| crystal | symmetry | case | functional | remark | result | expt. |
|---|---|---|---|---|---|---|
| C13H6S12 | P-1 | - | HSE06+D3 | - | length of lattice vector a 6.547 Å; unit cell dimension b 9.397 Å; unit-cell parameter c 17.39 Å; mass per unit volume 1.840 g/cm^3; average nearest-neighbor distance 1.422 Å; shortest center-to-vertex distance in the S coordination polyhedron 1.728 Å | - |
| MnPtCu2 | P4/mmm | at 10 GPa | PBEsol+SOC | - | magnetic moment per atom 1.12 μ_B/atom | - |
| La6Bi3PTe2 | C2/m | - | PET-MAD-S 1.6 (machine-learned potential) | - | K_0 47 GPa | - |
| Ni5CdAs | P4/mmm | - | PBEsol+DMFT | - | largest long-lived d-shell local moment in the paramagnetic state 0.221 μ_B; largest instantaneous d-electron local moment 0.980 μ_B; quasiparticle mass enhancement factor m*/m_b 1.603 | - |
| MnRh4Au | P-1 | - | DFT (r2SCAN) | - | magnetic moment per atom 0.02 μ_B/atom | - |
| Ir3Zn4 | R-3m | - | SevenNet-l3i5 (machine-learned potential) | - | elastic constant C44 39.17 GPa; Poisson's ratio (Voigt–Reuss–Hill average) 0.371; longitudinal sound velocity v_l (polycrystalline) 4.394 km/s; polycrystalline transverse sound velocity 1.989 km/s; Debye characteristic temperature from elastic data 268.2 K | - |
| Ca4ZnO5 | I4 | +1.5% biaxial strain in the (001) plane | DFT-PBEsol | - | theoretical minimum vertical band gap 3.073 eV | - |
| CoRh2Pd2 | I4/mmm | on the lattice of CoPt2Pd2 | DFT-PBEsol | - | DOS near E_F (about ±0.2 eV) 1.722 states/eV per atom; spin polarization near the Fermi level 9.97 %; largest local spin magnetic moment μ_spin 1.790 μ_B | - |
| CoPt2Cu2 | P-3m1 | - | PBEsol+SOC | - | DOS near E_F (about ±0.2 eV) 0.816 states/eV per atom; largest local spin magnetic moment μ_spin 1.806 μ_B; maximum on-site orbital magnetic moment (absolute value) 0.101 μ_B | - |
| Na2O | P63/mmc | - | DFT (r2SCAN) | - | E_f -1.18 eV atom⁻¹ | Na2O (α, cubic): formation enthalpy = -418 kJ/mol (298 K) |
| MgZnSe2 | R3m | +0.8% biaxial strain in the (10-10) plane | PET-MAD-S 1.6+D3(BJ) (machine-learned potential) | - | energy relative to the unstrained structure 0.876 meV/atom; mean biaxial stress (tension positive) 0.740 GPa | - |
| KTlCl2 | R-3m | - | MS2 | - | average volume per atom 32.2 Å3/atom | - |
| YAg3Al2 | Cmmm | - | PET-OMat-S (machine-learned potential) | - | shear modulus (VRH average) 43.35 GPa; polycrystalline Young's modulus (Hill) 111.7 GPa; Poisson's ratio (Voigt–Reuss–Hill average) 0.288; longitudinal sound velocity v_l (polycrystalline) 4.674 km/s; polycrystalline transverse sound velocity 2.548 km/s; Debye characteristic temperature from elastic data 315.2 K | - |
| Ti3TaTl2C2 | P3m1 | at 4.5 GPa | hybrid DFT (HSE06) | - | average volume per atom 14.7 Å3/atom | - |
| LaSF | P4/nmm | -0.5% biaxial strain in the (001) plane | DFT-PBEsol | - | average volume per atom 18.4 Å3/atom | unstrained LaSF (P4/nmm): volume = 18.96 Å³/atom (diffraction) |
| MnCoB2 | Pmc21 | at 4 GPa | DFT-PBEsol | - | average volume per atom 7.7 Å3/atom | - |
| CS2 | Cmce | at 2 GPa | r2SCAN-L | - | 50th-percentile optical transition energy 4.078 eV | - |
| Mg3Pd4In2 | P-3m1 | - | MACE-MPA-0 (machine-learned potential) | - | average volume per atom 17.5 Å3/atom | - |
| Sr3Fe2O4I2 | I4/mmm | - | PET-OMat-S (machine-learned potential) | - | lowest zone-center optical phonon frequency (negative if imaginary) 31.93 1/cm | - |
| Mg2Sc2Li | I4/mmm | +3% biaxial strain in the (100) plane | LAK | doubtful: the average over energy may be far from the value at the Fermi level itself, and can even change the other way | DOS near E_F (about ±0.2 eV) 0.834 states/eV per atom | - |
| MnCo3Pt2Ni2 | P-4m2 | - | DFT-PBEsol | - | elastic constant C44 142.0 GPa; Poisson's ratio (Voigt–Reuss–Hill average) 0.290; longitudinal sound velocity v_l (polycrystalline) 5.238 km/s; polycrystalline transverse sound velocity 2.846 km/s; Debye characteristic temperature from elastic data 413.3 K | - |
| W2Mo2S5Te3 | P3m1 | -2.4% uniaxial strain along [11-20] | rev-vdW-DF2 | doubtful: the gap is so narrow that the bands may be inverted | harmonic mean of the directional hole effective masses 1.129 m_0 | - |
| CBrN | Pmmn | +1.6% biaxial strain in the (010) plane, other dimensions held | r2SCAN+D3(BJ) | - | theoretical energy gap 5.38 eV | - |
| CoNiFe6 | Cmmm | +2.25% shear strain between [010] and [100] | MEAM (force field) | - | energy relative to the unstrained structure 2.364 meV/atom; shearing stress (τ) 2.904 GPa | - |